Cd2ZnS2Te(100) slab [Imm2], thickness t = 6.2 Å
functional: r2SCAN+D4
remark: doubtful: the cells may differ in a second way, such as a distortion that only some of them made, so their differences needn't come from the stated change
specific surface energy: 0.46 J m⁻²

ScRhCuAl(110) slab [F-43m], thickness t = 8.7 Å
functional: r2SCAN
electronic DOS in a window of about ±0.2 eV centered on the Fermi energy: 0.558 states/eV per atom

Cu4Zn2Si2TeSe7 [P1], close pair
functional: PBEsol
remark: doubtful: the cells may differ in a second way, such as a distortion that only some of them made, so their differences needn't come from the stated change
theoretical widest band gap in the vicinity of the Fermi level: 0.383 eV
theoretical electronic gap between occupied and empty levels: 0.383 eV

Co3Ni(0001) slab [P6_3/mmc], thickness t = 7.9 Å
functional: r2SCAN
magnetic moment per atom: 1.53 μB/atom

ordered Si0.5Ge8.5C [Cm], closely spaced impurity pair
functional: r2SCAN
electronic DOS in a window of about ±0.4 eV centered on the Fermi energy: 0.068 states/eV per atom
energy change ΔE on forming the pair from isolated defects: 0.370 eV

ScS [P63/mmc], (11-20) surface, 3.6 Å film
functional: LDA
theoretical energy band gap: 0.00 eV
measured: bulk ScS (Fm-3m): band gap 0 eV (a metal, no gap)

In2GaPSb2(11-20) slab [P3m1], thickness t = 6.5 Å
functional: TASK
theoretical energy band gap: 0.94 eV

Fe6PtPdNi4 [P4mm], Ag substituting for Ni (site 1 of 4), 12.5% Ag
functional: TM
electronic DOS in a window of about ±0.4 eV centered on the Fermi energy: 0.697 states/eV per atom
spin polarization around the Fermi energy: -52.12 %
total magnetic moment per cell: 39.1 Bohr magnetons
highest spin magnetic moment among all atomic sites: 2.807 Bohr magnetons

K2Rb3AuO2Te [Pmm2]
functional: OFR2
remark: doubtful
orientationally averaged effective hole mass (harmonic average): 1.926 mₑ

MnAl6Si2(10-10) slab [P-62m], thickness t = 5.9 Å
functional: BEEF-vdW
electron work function: 4.33 eV

V5Ga3 [I-4m2], neutral H interstitial, supercell size: 32 atoms, chemical potential limit: V-rich
functional: PET-OMAD-S (machine-learned potential)
remark: doubtful: the cell's symmetry or starting geometry may have kept it from a lower structure
formation energy E_f: 0.00 eV

AgSbTe2 [P-3m1], neutral Ag-on-Sb antisite (site 2 of 2), 36-atom cell
functional: TM
electronic DOS in a window of about ±0.4 eV centered on the Fermi energy: 0.445 states/eV per atom

TiTaWRu(110) slab [P4mm], thickness t = 17.7 Å
functional: r2SCAN+rVV10
electronic DOS in a window of about ±0.2 eV centered on the Fermi energy: 0.738 states/eV per atom

ordered Ta0.5Nb0.5Co2 [Cmc2_1]
functional: MACE-MPA-0 (machine-learned potential)
energy relative to the composition-weighted average of TaCo2 and NbCo2 in their P63/mmc forms: -4.873 meV per atom

Pd3AgCu2 [P4/mmm]
functional: r2SCAN+D3(BJ)
electronic DOS in a window of about ±0.4 eV centered on the Fermi energy: 0.929 states/eV per atom

thortveitite-type scandium pyrogermanate, Hf atom occupying a Sc lattice site, 1 out of 6
functional: HSE06
theoretical widest band gap in the vicinity of the Fermi level: 6.074 eV
theoretical electronic gap between occupied and empty levels: 0.000 eV

Pd2Ag7(10-10) slab [P-31m], thickness t = 4.3 Å
functional: PET-OMat-S (machine-learned potential)
specific surface energy: 1.07 J m⁻²

Sc5SiTe4(100) slab [I4/m], thickness t = 18.2 Å
functional: PBEsol
specific surface energy: 0.88 J m⁻²

Bi8TeSe3S2 [Pm]
functional: rev-vdW-DF2
heat of formation: -0.28 eV atom⁻¹

Zn2Si2P3As [C2], Ge atom occupying an As lattice site, 1 out of 4
functional: PET-OMat-S (machine-learned potential)
energy of substitution: 1.13 eV

Cs2Ba3Cu2Sb2S10 [P-1], Ge substituting for Sb, 1 in 4
functional: r2SCAN
energy of substitution: 0.53 eV

MgIrP [P2_1/c]
functional: HSE06
theoretical energy band gap: 0.00 eV

indium niobate [Pnc2], Zn atom occupying an In lattice site, 1 out of 4
functional: WC
total magnetic moment per cell: 0.996 Bohr magnetons
highest spin magnetic moment among all atomic sites: 0.175 Bohr magnetons

ordered Sc0.75Ga0.25N [C2/m], Si atom occupying a Ga lattice site, 1 out of 4
functional: PBEsol
energy of substitution: -0.61 eV

YTiCu5Pd [Pmm2]
functional: MS-PBEl
theoretical energy band gap: 0.00 eV

MgGa2SeSTe2 [P1]
functional: r2SCAN
average volume per atom: 28.2 A^3/atom

CBiO3, 2D sheet
functional: r2SCAN
electron affinity χ: 2.80 eV

Ag4Sn [I4/m]
functional: PBEsol
electronic DOS in a window of about ±0.4 eV centered on the Fermi energy: 0.283 states/eV per atom
polycrystalline shear modulus in the Voigt-Reuss-Hill approximation: 26.13 GPa
Young's modulus (Voigt–Reuss–Hill average): 72.40 GPa
C11: 133.1 GPa
C12: 88.58 GPa
C13: 94.75 GPa

Ni4AuAgIn6 [P2/m], neutral Au-on-In antisite (next to 1 Ag, 1 Au, 3 In and 4 Ni), 36-atom cell
functional: HISS
electronic DOS in a window of about ±0.4 eV centered on the Fermi energy: 0.351 states/eV per atom

CrRh2(010) slab [Cmcm], thickness t = 13.7 Å
functional: SevenNet-0 (machine-learned potential)
specific surface energy: 2.24 J m⁻²

W3B2 [P4/mbm], (101) surface, 8.4 Å film
functional: PBEsol
electron work function: 4.31 eV

Ni2PtF8 [C2/m]
functional: PBEsol
remark: not the ground state
lowest zone-centre optic mode frequency (negative when imaginary): 67.65 cm^-1